{"compound": "ordered HfS0.4Se1.6", "space_group": "P-3m1", "system": "P-3m1-ordered, unlike-pair fraction 20%", "method": "PBE+D3(BJ)", "volume [Å³/atom]": 24}
{"compound": "Fe2Co3Pt3", "space_group": "P-4m2", "method": "RPBE", "net magnetic moment [μB/atom]": 1.5}
{"compound": "NaGaO2", "space_group": "P3m1", "method": "DFT-HSE06", "calculated smallest direct gap [eV]": 1.675}
{"compound": "ordered CdS0.5Te0.5", "space_group": "P3m1", "method": "PBE+D4", "remark": "without LO-TO splitting", "highest zone-center phonon frequency [cm-1]": 256}
{"compound": "TiMoGe2", "space_group": "P-6m2", "system": "+2.4% biaxial strain in the (0001) plane, other dimensions held", "method": "PBEsol+SOC", "density of states within about 0.2 eV of the Fermi level [states/eV per atom]": 0.684, "mean Fermi velocity [10⁵ m/s]": 3.311}
{"compound": "CsRbTiBr3I3", "space_group": "C2", "method": "PET-OMAD-S (machine-learned potential)", "bulk modulus [GPa]": 11}
{"compound": "KScNb2O6", "space_group": "P4/mmm", "method": "DFT-PBEsol", "lowest optical phonon at the zone centre (negative if imaginary) [cm⁻¹]": -167.6}
{"compound": "Ag3Bi", "space_group": "Pm-3m", "method": "DFT-PBE", "density [g/cm³]": 10.51, "mean distance to the nearest neighbour [Å]": 3.099, "lattice constant a [Å]": 4.382, "mean distance from the Bi site to its 12 nearest neighbours [Å]": 3.099}
{"compound": "Sn5Si3", "space_group": "P1", "system": "-2.4% biaxial strain in the (001) plane", "method": "DFT-PBEsol", "density of states within about 0.2 eV of the Fermi level [states/eV per atom]": 0.300, "energy relative to the unstrained cell [meV/atom]": 9.039, "mean in-plane stress, positive in tension [GPa]": -2.348}
{"compound": "Sr2PbTi3O9", "space_group": "P4/mmm", "system": "(001) biaxial strain, ε = +0.5%", "method": "DFT-r2SCAN", "energy relative to the unstrained cell [meV/atom]": 0.596, "mean in-plane stress, positive in tension [GPa]": 1.842}
{"compound": "CdSeO3", "space_group": "Pnma", "system": "at the lattice parameters of CdSnO3", "method": "DFT-PBEsol", "calculated band gap [eV]": 0.0}
{"compound": "Ga2PAs", "space_group": "Pm", "method": "GW (G0W0 from PBE)", "calculated smallest direct gap [eV]": 1.846, "experiment": "GaP0.5As0.5 (alloy, F-43m): smallest direct gap = 2.04 eV (polycrystal, 1e+17 carriers per cm³, 300 K, electroreflectance)"}
{"compound": "GaAl2N3", "space_group": "Immm", "system": "+0.8% uniaxial strain along [100]", "method": "DFT-PBEsol", "mean electron effective mass [m_e]": 0.37}
{"compound": "CeRu2Si2", "space_group": "I4/mmm", "system": "(001) biaxial strain, ε = -1.5%", "method": "DFT-PBEsol", "lattice constant a [Å]": 4.092, "lattice constant c [Å]": 9.723, "density [g/cm³]": 8.127, "mean distance to the nearest neighbour [Å]": 2.517, "shortest distance from Ru to its first shell of neighbours [Å]": 2.358, "longest distance from Ru to its first shell of neighbours [Å]": 2.358, "experiment": "unstrained CeRu2Si2 (I4/mmm): a = 4.185, c = 9.794 Å (diffraction)"}
{"compound": "PbSiGe2", "space_group": "P-4m2", "system": "-3% uniaxial strain along [110], other dimensions held", "method": "DFT-PBEsol", "mean distance to the nearest neighbour [Å]": 2.495, "shortest distance from Ge to its first shell of neighbours [Å]": 2.419, "longest distance from Ge to its first shell of neighbours [Å]": 2.666}
{"compound": "ZnHF", "space_group": "F-43m", "method": "DFT-PBEsol", "density [g/cm³]": 4.883, "mean distance to the nearest neighbour [Å]": 2.113, "lattice constant a [Å]": 4.879, "mean distance from the Zn site to its 8 nearest neighbours [Å]": 2.113}
{"compound": "Pb2ZrSnO6", "space_group": "Amm2", "method": "MACE-MPA-0 (machine-learned potential)", "formation energy [eV/atom]": -2.1}
{"compound": "B2 AlRu", "method": "DFT-PBE", "volume [Å³/atom]": 14, "experiment": "volume = 13.39 Å³/atom (diffraction)"}
{"compound": "Zr2Br3Cl5", "space_group": "P1", "system": "+2% biaxial strain in the (001) plane, other dimensions held", "method": "PBE+D3(BJ)", "energy relative to the unstrained cell [meV/atom]": 1.557, "mean in-plane stress, positive in tension [GPa]": 0.522}
{"compound": "FeCo2Pt2", "space_group": "I4/mmm", "system": "at the lattice parameters of FeCo2Ni2", "method": "DFT-PBE", "density of states within about 0.2 eV of the Fermi level [states/eV per atom]": 1.425, "spin polarisation near the Fermi level [%]": -7.21, "largest spin moment on one atom [μB]": 2.079}
{"compound": "ordered Ta0.5Nb1.5CN", "space_group": "I4/mmm", "system": "(001) biaxial strain, ε = -1.5%", "method": "DFT-r2SCAN", "lattice constant a [Å]": 4.372, "lattice constant c [Å]": 8.948, "density [g/cm³]": 9.934, "mean distance to the nearest neighbour [Å]": 2.186, "shortest distance from Nb to its first shell of neighbours [Å]": 2.186, "longest distance from Nb to its first shell of neighbours [Å]": 2.264}
{"compound": "NbZrGe2O8", "space_group": "I-4m2", "method": "DFT-PBE", "density of states within about 0.4 eV of the Fermi level [states/eV per atom]": 0.299}
{"compound": "Ti2RuAl3", "space_group": "I-4m2", "system": "+2.4% (001) biaxial strain, out-of-plane dimension fixed", "method": "DFT-PBE", "density of states within about 0.4 eV of the Fermi level [states/eV per atom]": 0.556, "energy relative to the unstrained cell [meV/atom]": 14.41, "mean in-plane stress, positive in tension [GPa]": 5.854}
{"compound": "ordered Ta0.5Nb0.5P", "space_group": "Imm2", "system": "(010) biaxial strain, ε = -1.2%", "method": "DFT-r2SCAN", "volume [Å³/atom]": 16}
{"compound": "hcp Hf", "system": "1.5 GPa", "method": "DFT-PBEsol", "resistivity times mean free path, ρλ (in the basal plane) [10⁻¹⁶ Ω m²]": 15.03, "resistivity times mean free path, ρλ (along c) [10⁻¹⁶ Ω m²]": 11.16}
{"compound": "IrCo2Ni", "space_group": "R-3m", "method": "DFT-PBE", "remark": "not the ground state", "volume [Å³/atom]": 12}
{"compound": "Sr2N", "space_group": "R-3m", "method": "MACE-MPA-0 (machine-learned potential)", "remark": "doubtful: it includes the strain energy of another functional's geometry", "formation energy [eV/atom]": -0.6}
{"compound": "Na4HgP2", "space_group": "R-3m", "method": "DFT-r2SCAN", "lattice constant a [Å]": 4.978, "lattice constant c [Å]": 25.55, "density [g/cm³]": 3.222, "mean distance to the nearest neighbour [Å]": 2.688, "experiment": "a = 5.008, c = 25.447 Å (diffraction)"}
{"compound": "3C-SiC", "method": "RPBE+D3", "energy relative to the Cm structure [meV/atom]": -705.1}
{"compound": "Sr2SnZrO6", "space_group": "Fm-3m", "method": "WC", "volume [Å³/atom]": 14}
{"compound": "ordered Ge0.2Si0.8", "space_group": "R-3m", "method": "revTPSS", "calculated band gap [eV]": 0.5, "experiment": "Ge0.2Si0.8 (alloy, amorphous): optical gap = 1.62 eV (film, hydrogenated (a-Si1-xGex:H), glow discharge)"}
{"compound": "MgMnSe2", "space_group": "I41/amd", "method": "DFT-HSE06", "net magnetic moment [μB/atom]": 0.0}